Calculated properties

At the hybrid DFT (HSE06) level, beta1-Cu<sub>3</sub>Al (-1% biaxial strain in the (111) plane) (remark: without LO-TO splitting) shows a highest optical phonon frequency at Γ of 294 cm^-1. At the r²SCAN50 level, zinc blende cadmium monosulfide [F-43m] (+1% uniaxial strain along [001]) shows a calculated band gap of 4.57 eV. In the lab, unstrained CdS (zincblende, F-43m) shows a band gap of 2.4 eV (300 K, direct). At the MS-B86bl level, anatase-type ZrO2 [I41/amd] (+1.2% biaxial strain in the (110) plane) shows a volume per atom of 14.7 A^3/atom. Experiment gives unstrained ZrO2 (P21/c) a volume of 11.72 Å³/atom (diffraction). According to DFT-PBEsol, the Au-In-Ag compound AuInAg<sub>2</sub> [P4/mmm] has a bulk resistivity × MFP, basal plane of 9.369 10⁻¹⁶ Ω m², a ρ × λ parallel to the c axis of 12.49 10⁻¹⁶ Ω m², a ν<sub>VRH</sub> of 0.426, a speed of sound (longitudinal, polycrystalline) of 3.215 km s⁻¹, a transverse wave speed c<sub>T</sub> in a polycrystalline solid of 1.151 km s⁻¹ and a Debye temperature derived from elastic moduli of 148.4 K. According to DFT (r2SCAN), Mg2Ag6B [Fm-3m] (on the lattice of Mg2Pt6B) has an electron-phonon coupling constant λ of 0.424 and an electron mean free path at room temperature of 10.28 nm. At the PET-OMat-S (machine-learned potential) level, CsRb<sub>2</sub>As (cesium rubidium arsenide) [Fm-3m] shows a B<sub>0</sub> of 12 GPa. At the DFT-PBEsol level, DyRh2PtB [P4/mmm] shows a volume per atom of 14.6 A^3/atom. At the hybrid DFT (HSE06) level, cubic CsO<sub>4</sub>Cl shows a calculated band gap of 7.35 eV.